rev-vdW-DF2 run on BN (space group #187), biaxially strained by +2% in the (0001) plane, cell otherwise fixed finished: mean nearest-neighbour (NN) spacing = 1.479 Å, shortest bond length from B to its first coordination sphere = 1.479 Å, longest center-to-vertex distance in the B coordination polyhedron = 1.479 Å
GLLB-SC run on ordered GaP0.875Sb0.125 (space group #8), [010] axis strained uniaxially by +4.5% finished: theoretical E_gap = 0.72 eV
rigid-ion Morse (force field) run on Ba4CaO5 (space group I4/mmm) finished: average volume per atom = 19.5 Å³/atom
PBE+D3(BJ) run on W2MoReSe8 (space group #156), [1-100] axis strained uniaxially by -1% finished: a-axis lattice constant = 3.250 Å, cell parameter along the c axis = 25.43 Å, calculated density = 9.101 g/cm3, mean nearest-neighbour (NN) spacing = 2.523 Å, shortest bond length from Se to its first coordination sphere = 2.517 Å, longest center-to-vertex distance in the Se coordination polyhedron = 2.534 Å
PBE run on CrMoN2 (space group #156), P3m1 ordering, 19% unlike pairs (remark: doubtful) finished: configurational energy relative to the ordered P3m1 structure containing 12% unlike pairs = 8.282 meV per atom
CHGNet 0.3.0 (machine-learned potential) run on L10 NiFe (space group P4/mmm) (remark: without LO-TO splitting) finished: maximum zone-center phonon frequency (no LO-TO splitting) = 155 cm-1
PBE run on PbSnO2, sheet, +2% uniaxial strain in its plane, at right angles to a shortest lattice vector, other dimensions held (remark: doubtful) finished: hole effective mass (harmonic mean over directions) = 3.955 m0
r²SCAN run on WS3 (space group P6/mmm) finished: density of states within about 0.4 eV of the Fermi energy = 0.463 states/eV per atom
optB88-vdW run on CuSnO2 (space group #99) finished: mean Fermi velocity ⟨vF⟩ = 4.260 10⁵ m/s
PBEsol run on CsCl-type PdMn finished: a-axis lattice constant = 3.050 Å, calculated density = 9.445 g/cm3, mean nearest-neighbour (NN) spacing = 2.641 Å, shortest bond length from Pd to its first coordination sphere = 2.641 Å, longest center-to-vertex distance in the Pd coordination polyhedron = 2.641 Å; vs experiment: a = 3.15 Å (diffraction)
vdW-DF-C09 run on NiP2SnSe6 (space group C2) finished: largest on-site spin moment = 1.054 μ_B
PBEsol run on HfTiSi2 (space group P21/m), +1.6% biaxial strain in the (001) plane, other dimensions held finished: density of states within about 0.2 eV of the Fermi energy = 0.281 states/eV per atom, avg. in-plane stress (+ = tension) = 5.639 GPa
PBEsol run on orthorhombic NaOH finished: theoretical direct band gap = 3.016 eV
SevenNet-l3i5 (machine-learned potential) run on LiPbBr3 (space group #221) finished: average volume per atom = 41.9 Å³/atom
rev-vdW-DF2 run on ordered GeS0.25Se0.75 (space group #6), [010] axis strained uniaxially by +1% finished: total energy per atom referenced to zero strain = 0.354 meV per atom, uniaxial stress (+ tensile, − compressive) = 0.520 GPa
PBE+D3(BJ) run on trigonal Te (space group P3221), -0.5% uniaxial strain along [1-100] (remark: doubtful) finished: mean nearest-neighbour (NN) spacing = 2.915 Å, shortest bond length from Te to its first coordination sphere = 2.915 Å, longest center-to-vertex distance in the Te coordination polyhedron = 2.916 Å
PW91 run on rock-salt LiBr, 3 GPa finished: theoretical E_gap = 5.35 eV; vs experiment: LiBr (rock salt, Fm-3m) at ambient pressure: band gap = 7.6 eV (mostly low-temperature values)
PBE+D3(BJ) run on AuIn3 (space group #194) finished: density of states within about 0.2 eV of the Fermi energy = 0.400 states/eV per atom
rev-vdW-DF2 run on TaPtAs2Br2 (space group #6), [010] axis strained uniaxially by +0.5% finished: density of states within about 0.2 eV of the Fermi energy = 0.379 states/eV per atom
LDA run on ordered Zr0.2Ti0.8N (space group #166) finished: average volume per atom = 9.6 Å³/atom
PBEsol run on ordered Si0.5Ge0.5 (space group #156), 1 GPa finished: volume strain εV = -1.174 %
r²SCAN+D3(BJ) run on Al3As2Sb (space group #156), [0001] axis strained uniaxially by -0.75% finished: total energy per atom referenced to zero strain = 0.550 meV per atom, uniaxial stress (+ tensile, − compressive) = -0.951 GPa
PBEsol run on Ta3Ti2V2C7 (space group #166) finished: a-axis lattice constant = 3.058 Å, cell parameter along the c axis = 52.07 Å, calculated density = 9.738 g/cm3, mean nearest-neighbour (NN) spacing = 2.146 Å, shortest bond length from C to its first coordination sphere = 2.103 Å, longest center-to-vertex distance in the C coordination polyhedron = 2.195 Å
PET-MAD-S 1.6 (machine-learned potential) run on WMoS6 (space group P4/mmm) (remark: without LO-TO splitting) finished: maximum zone-center phonon frequency (no LO-TO splitting) = 465 cm-1
PBEsol run on PtNiSi2 (space group Pmn21), +3% uniaxial strain along [010], other dimensions held finished: mean nearest-neighbour (NN) spacing = 2.361 Å, shortest bond length from Ni to its first coordination sphere = 2.358 Å, longest center-to-vertex distance in the Ni coordination polyhedron = 2.867 Å
PBEsol run on La2AlNiO6 (space group P4/mmm), +1% biaxial strain in the (001) plane finished: net magnetization = 0.02 Bohr magnetons per atom
PBE run on SrZn2Ge2 (space group #139), 1 GPa finished: theoretical E_gap = 0.00 eV; vs experiment: SrZn2Ge2 (I4/mmm) at ambient pressure: band gap = 0 eV (metallic, no gap)
PBE run on AgCrS2 (space group #160), alternating spin-up and spin-down (10-11) planes finished: net magnetization = 0.00 Bohr magnetons per atom
PBE run on InF3 (space group Pnma), on the lattice of BiF3 (remark: doubtful) finished: hole effective mass (harmonic mean over directions) = 3.096 m0
PBE+D3(BJ) run on 1T-HfSe2 (space group P-3m1) (remark: without LO-TO splitting) finished: maximum zone-center phonon frequency (no LO-TO splitting) = 219 cm-1
HSE06 run on CdO (space group #194) finished: theoretical E_gap = 0.96 eV; vs experiment: CdO (phase not stated): optical gap = 2.1 eV (table mostly from optical gaps)
PBEsol run on InAsO4 (space group P3121) (remark: doubtful) finished: hole effective mass (harmonic mean over directions) = 5.774 m0